Calculated properties

1. tungsten monosulfide in P-6m2: PBEsol (remark: without LO-TO splitting) highest-frequency Γ mode without LO–TO splitting 318 cm-1
2. ScInS2 in P6_3/mmc: PBEsol (remark: doubtful: the gap is so narrow that the bands may be inverted) electron effective mass 0.38 m_e
3. AgAuCuPSe4 in I-4: LDA heat of formation 0.0 eV per atom
4. ScMn5 in F-43m: PBEsol (remark: not the ground state) bulk modulus B_0 192 GPa
5. zinc silicon nitride in R-3m, +1% axial strain in the [0001] direction: r2SCAN unit-cell parameter a 2.817 Å, c-axis lattice parameter 15.06 Å, density 5.846 g/cm³, average nearest-neighbor distance 1.990 Å, d_min(Zn–first shell) 2.211 Å, maximum distance from Zn to its first-shell neighbors 2.211 Å
6. ordered Ga0.5Al0.5BP2 in Amm2, (001) in-plane biaxial strain of -1%: TASK computed lowest direct bandgap 1.303 eV
7. ordered Ba0.5Sr0.5Ag2GeSi in Amm2: HSE12s volume per atom 22 Å3/atom
8. BaCu2Se2 in P-3m1: HISS+SOC computed energy gap 2.1 eV; vs experiment: BaCu2Se2 (Pnma): optical gap 1.8 eV (roughly, at room temperature, by optical transmission and diffuse reflectance, on a polycrystal)
9. Ba3Ca in P-6m2: HSE06 (remark: without LO-TO splitting) highest-frequency Γ mode without LO–TO splitting 105 cm-1
10. ordered Cd0.6Mg0.4Se0.2Te0.8 in I-4m2, at a pressure of 4 GPa: r2SCAN+D3(BJ)-ATM+SOC volume per atom 30 Å3/atom
11. CuBS2 in I-42d: RS-DDH computed lowest direct bandgap 2.697 eV; vs experiment: optical gap 3.61 eV (at an unstated temperature, by diffuse reflectance, on a powder)
12. RuIr in Pmma: r2SCAN+rVV10 volume per atom 14 Å3/atom
13. Sr6S5Se in C2/m, biaxially strained by +2.25% in the (001) plane, cell otherwise fixed: PBEsol computed lowest direct bandgap 2.717 eV
14. CdSiGeO5 in C2/c: PBEsol heat of formation -1.9 eV per atom
15. MgZr3P in Pm-3m: MS2 computed energy gap 0.0 eV
16. Sr2MgTeO6 in C2/m: PET-OMAD-S (machine-learned potential) volume per atom 13 Å3/atom
17. ordered Mg0.5Zn0.5SnAs2 in I-4: HSE06 computed energy gap 0.9 eV
18. BeMgZn2S4 in P-42m: LDA heat of formation -1.1 eV per atom
19. MgO in P3m1, +3.6% shear strain between [1-100] and [11-20]: PBEsol lowest zone-centre optic mode frequency (negative when imaginary) 79.56 cm-1, direction-averaged optical dielectric constant 3.083, static refractive index n(0) averaged over directions 1.756; vs experiment: unstrained MgO (Fm-3m): refractive index 1.7366 (at 589 nm, isotropic); unstrained MgO (NaCl type, Fm-3m): electronic permittivity 2.95 (infrared reflectivity oscillator fit)
20. ZrPtNi4 in F-43m, at 2.5 GPa: r2SCAN lowest zone-centre optic mode frequency (negative when imaginary) 130.3 cm-1
21. La2Y2O4TeSe in Amm2, (001) in-plane biaxial strain of -2%: r2SCAN E(ε) − E(0) 10.12 meV/atom, direction-averaged in-plane stress σ_ip (positive for tension) -4.166 GPa
22. ordered Hf0.5Zr0.5PtSe2Te2 in Cm: r2SCAN+D3(BJ) average nearest-neighbor distance around Hf (CN = 6) 2.775 Å, average nearest-neighbor distance around Zr (CN = 6) 2.796 Å
23. NaLiLaYTe4 in P2/m: DD-RSH-CAM computed energy gap 2.0 eV
24. Y2N in R-3m: PET-OMat-S (machine-learned potential) lowest zone-centre optic mode frequency (negative when imaginary) 130.0 cm-1
25. wurtzite zinc(II) oxide, biaxially strained by +2.4% in the (10-10) plane, cell otherwise fixed: MACE-MPA-0 (machine-learned potential) lowest zone-centre optic mode frequency (negative when imaginary) 92.53 cm-1
26. CaNi4GeP2 in P4/mmm: r2SCAN bulk resistivity at room temperature 21 μΩ·cm
27. TiBiSe2 in P-6m2: LDA (VWN) (remark: doubtful) electronic DOS in a window of about ±0.2 eV centered on the Fermi energy 0.787 states/eV per atom
28. AlBiSbInO6 in R3, at a pressure of 2 GPa: GW (G0W0 from HSE06) computed lowest direct bandgap 4.725 eV
29. CoNi7 in Fm-3m: TM volume per atom 10 Å3/atom
30. MgZnIn4O8 in F-43m, -0.75% uniaxial strain along [111]: r2SCAN E(ε) − E(0) 0.440 meV/atom, uniaxial stress σ (positive in tension) -1.468 GPa
31. TiMo3Ru4 in P-6m2: r2SCAN electronic DOS in a window of about ±0.2 eV centered on the Fermi energy 1.061 states/eV per atom
32. Cd3Zn3SeTe5 in P3m1, +1% axial strain in the [0001] direction: Stillinger-Weber (force field) (remark: without LO-TO splitting) highest-frequency Γ mode without LO–TO splitting 288 cm-1